1. tetragonal Zr2Al2TeSe in P4mm, under biaxial strain of +2% in the (110) plane: OFR2 mean atomic volume 22 Å^3/atom
2. orthorhombic AlGa3Hf4 in Pmm2: PET-OMat-S (machine-learned potential) mean atomic volume 19 Å^3/atom
3. Ba4Sr6CoPd in Pmmm: GGA-PBEsol mean atomic volume 47 Å^3/atom
4. CdAlSbTe in R3m: HSE12 mean atomic volume 32 Å^3/atom
5. In5P2As3 in I-4m2, -0.8% biaxial strain in the (110) plane: r²SCAN mean atomic volume 27 Å^3/atom
6. monoclinic Zn4S3Te in Pm: Stillinger-Weber (force field) mean atomic volume 22 Å^3/atom
7. Ag3InP2O8 in C2/m, +1.5% biaxial strain in the (001) plane: GGA-PBEsol mean atomic volume 13 Å^3/atom
8. triclinic C8H12P4 in P-1, under an applied pressure of 3 GPa: rVV10 mean atomic volume 10 Å^3/atom
9. BaSrAl2F10 in C2: PET-MAD-S 1.6 (machine-learned potential) mean atomic volume 15 Å^3/atom
10. triclinic Nb2ScO6 in P-1: GGA-PBEsol mean atomic volume 12 Å^3/atom
11. Ti3Fe2Pt in P4/mmm: LDA mean atomic volume 13 Å^3/atom
12. tetragonal CoRuMn14 in P4/mmm: MACE-MPA-0 (machine-learned potential) mean atomic volume 11 Å^3/atom
13. cubic Y2C3 in I-43d, uniaxial strain ε = -1% along [110]: mBEEF mean atomic volume 14 Å^3/atom
14. orthorhombic Sn2Pd5Ag5 in Pmmm: r²SCAN mean atomic volume 17 Å^3/atom
15. monoclinic Si5C2Sn3 in Cm, under an applied pressure of 10 GPa: MACE-MPA-0 (machine-learned potential) mean atomic volume 17 Å^3/atom
16. tetragonal Pt2USi2 in P4/nmm: MACE-MPA-0 (machine-learned potential) mean atomic volume 17 Å^3/atom; vs experiment: volume = 17.07 Å³/atom (diffraction)
17. rhombohedral Ag3O2 in R-3m: MACE-MPA-0 (machine-learned potential) mean atomic volume 18 Å^3/atom
18. V2AlC MAX phase in P63/mmc: vdW-DF2 mean atomic volume 13 Å^3/atom
19. β-TaNO in P21/c, under an applied pressure of 20 GPa: SevenNet-0 (machine-learned potential) mean atomic volume 10 Å^3/atom; vs experiment: TaNO (P21/c) at ambient pressure: volume = 10.76 Å³/atom (diffraction)
20. tetragonal MgCuAgSiS4 in I-4: PET-OMAD-S+D3(BJ) (machine-learned potential) mean atomic volume 19 Å^3/atom
21. NbV3O10 in P1, at 3 GPa: HSE mean atomic volume 12 Å^3/atom
22. monoclinic Ga3Ru2La3 in C2/m: PET-OMat-S (machine-learned potential) mean atomic volume 24 Å^3/atom
23. tetragonal GaFeO4 in I41md, under biaxial strain of +1.6% in the (001) plane: r²SCAN mean atomic volume 10 Å^3/atom
24. Sn2Ge2SSe3 in I4/mmm, at 4 GPa: GGA-PBEsol mean atomic volume 22 Å^3/atom